C16H14Cl2N2O2 (P-1): theory against experiment

Volume
- calculated, r²SCAN+rVV10: 9.6 Å³/atom
- expt.: 10.34 Å³/atom (273 K, diffraction)